Simulation summary

formula; symmetry; case; theory; atomic volume [Å3/atom]; experiment
ZrCrCo2; P63mc; -; PBE; 14; -
LaSn₂; #65; -; PBEsol; 28; -
AlBN₂; #156; biaxial ε∥ = -3%, (0001) plane; r²SCAN; 8; -
TaNb₄C₅; #12; -; PBEsol; 11; -
1T-HfSe₂; #164; biaxial ε∥ = +3%, (0001) plane; r2SCAN+rVV10; 26; -
Y2GaAlN4; Cm; -; PET-OMat-S (machine-learned potential); 15; -
Ti2Ge2TeO; P4mm; -; PBE; 17; -
BaSrHf₂O₆; #123; P4/mmm atomic arrangement with 33% mixed pairs; r²SCAN; 14; -
WFe; Cmmm; -; PET-OMat-S (machine-learned potential); 14; -
MoWCo₆; #187; -; EAM (force field); 12; -
Nb₂CAs MAX phase; -; biaxial ε∥ = +1.2%, (0001) plane; PET-OMat-S (machine-learned potential); 15; -
tetragonal rutile SnO₂; -; under 4.5 GPa; rigid-ion Morse (force field); 12; SnO2 (P42/mnm) at ambient pressure: volume 11.91 Å³/atom (diffraction)
otavite (CdCO₃); #167; -; PET-MAD-S 1.6 (machine-learned potential); 11; volume 11.39 Å³/atom (diffraction)
zinc-blende SiGe; -; -; GFN1-xTB (tight binding); 23; -
Cd3Bi2S2Cl8; C2/m; -; LDA; 24; -
IrSb3; Im-3; -; revTPSS; 25; volume 24.73 Å³/atom (diffraction)
SnSi₃Ge₄; #215; -; r2SCAN+rVV10; 23; -
Cd₆S₂Se₃Te; #156; -; Stillinger-Weber (force field); 28; -
Si₂CSn; #25; under 10 GPa; PBEsol; 16; -
cubic InP; #216; -; PBE; 27; volume 25.27 Å³/atom (diffraction)
CoSbO4; I-4m2; -; PBE; 12; -
Ta₂O₅; #65; -; PBE; 14; Ta2O5 (Pmmm): volume 12.73 Å³/atom (diffraction)
Pb₂InVO₆; #123; under 4 GPa; PBE; 13; -
Cu2ZnSnS4; I-42m; -1% uniaxial strain along [001]; PBE; 20; unstrained Cu2ZnSnS4 (I-4): volume 20.02 Å³/atom (293 K, diffraction)